{"compound": "diamond cubic tin", "method": "BEEF-vdW", "average volume per atom [Å³/atom]": 37.9, "measured": "volume = 34.19 Å³/atom (diffraction)"}